First-principles data

## CsRbLi2Cd2Te4 [C222]
MACE-MPA-0 (machine-learned potential) results
V/N: 35 Å3/atom

## Ge10Sn3SiC2 [Cm]
r2SCAN results
V/N: 22 Å3/atom

## SnGaFe$_4$Os$_2$ [Amm2, orthorhombic], (010) plane strained biaxially by -1.2%
MACE-MPA-0 (machine-learned potential) results
V/N: 14 Å3/atom

## MoWFe$_2$S$_8$ [Imm2, orthorhombic]
rev-vdW-DF2 results
V/N: 17 Å3/atom

## C$_6$H$_4$S$_4$ [P2$_1$/c, monoclinic]
HSE06+D3 results
V/N: 14 Å3/atom
expt.: volume = 13.96 Å³/atom (150 K, diffraction)

## SnGe$_6$Se$_3$S$_2$Te$_2$ [Imm2, orthorhombic]
PET-MAD-S 1.6 (machine-learned potential) results
V/N: 25 Å3/atom

## In5BN5Sb [Cm]
PBEsol results
remark: doubtful: the cells may differ in a second way, such as a distortion that only some of them made, so their differences needn't come from the stated change
V/N: 16 Å3/atom

## FeIrScB$_2$ [I$\bar{4}$m2, tetragonal]
PBEsol results
V/N: 11 Å3/atom

## NiPt$_2$Mn$_3$Fe$_2$ [Amm2, orthorhombic]
PBEsol results
V/N: 12 Å3/atom

## elemental iodine [I4/mmm, tetragonal]
LDA results
V/N: 35 Å3/atom
expt.: I (Cmce): volume = 42.63 Å³/atom (diffraction)

## lithium orthophosphate [Pnma, orthorhombic], (010) plane strained biaxially by +3%
r2SCAN+D3(BJ)-ATM results
V/N: 10 Å3/atom
expt.: unstrained Li3PO4 (Pnma): volume = 9.93 Å³/atom (diffraction)

## Ti5V2 [R-3m]
PBEsol results
V/N: 16 Å3/atom

## PdCo$_2$FeN [P4/mmm, tetragonal]
r2SCAN results
V/N: 11 Å3/atom

## Au$_3$Li$_2$Ce [P4/mmm, tetragonal]
MS-B86bl results
V/N: 18 Å3/atom

## Zn$_3$Hg$_3$Se$_4$Te$_2$ [Cm, monoclinic], (100) plane strained biaxially by +1.6%
PBEsol results
V/N: 28 Å3/atom

## LuBiO4 [I41/amd]
PBEsol+U results
V/N: 15 Å3/atom

## Fe2Mo [P63/mmc], +1.5% biaxial strain in the (11-20) plane
PBEsol results
remark: doubtful
V/N: 12 Å3/atom

## Hf2FeAl [P4/mmm]
PET-OMat-S (machine-learned potential) results
V/N: 17 Å3/atom

## ZnHg$_2$Sb$_2$ [P3m1, trigonal]
PBEsol results
V/N: 25 Å3/atom

## Pt$_2$Ta$_3$ZrGe$_4$ [Cm, monoclinic]
PBEsol results
V/N: 17 Å3/atom

## NbAg$_3$SeTe$_3$ [Ima2, orthorhombic]
PBEsol results
V/N: 30 Å3/atom

## IrZr [P4/mmm, tetragonal]
WC results
V/N: 17 Å3/atom
expt.: IrZr (Pm-3m): volume = 18.26 Å³/atom (diffraction)

## HfZr5C6 [P6/mmm]
TM results
V/N: 13 Å3/atom

## C12H32N2S9 [C2]
optB88-vdW results
V/N: 11 Å3/atom

## Hg$_9$PbMg$_2$S$_6$Te$_6$ [Cm, monoclinic]
PBEsol results
V/N: 30 Å3/atom

## Co$_5$Ir$_2$Pt$_3$ [P3m1, trigonal], (0001) plane strained biaxially by +1.5%
r2SCAN results
V/N: 13 Å3/atom

## WCuS$_4$ [P2/c, monoclinic]
r2SCAN results
V/N: 18 Å3/atom

## CdAgNaSeS [P3m1, trigonal], +1.5% [1$\bar{1}$00] uniaxial strain
PBEsol results
V/N: 22 Å3/atom

## Hf6Co4Cu5Au [Amm2], at 12 GPa
PET-MAD-S 1.6 (machine-learned potential) results
V/N: 14 Å3/atom

## Al [Im-3m], at 5 GPa
OFR2 results
V/N: 15 Å3/atom
expt.: Al (Fm-3m) at ambient pressure: volume = 16.60 Å³/atom (diffraction)

## P2O3 [Cmc21]
HSE06 results
remark: doubtful: it relaxed to a cell whose proportions differ from the given one's by over 8%
V/N: 19 Å3/atom
expt.: P2O3 (P21/m): volume = 16.60 Å³/atom (diffraction)

## magnesium thioindate [P6$_3$mc, hexagonal], +0.5% [1$\bar{1}$00] uniaxial strain
r2SCAN+D3(BJ) results
V/N: 23 Å3/atom
expt.: unstrained MgIn2S4 (Fd-3m): volume = 21.80 Å³/atom (diffraction)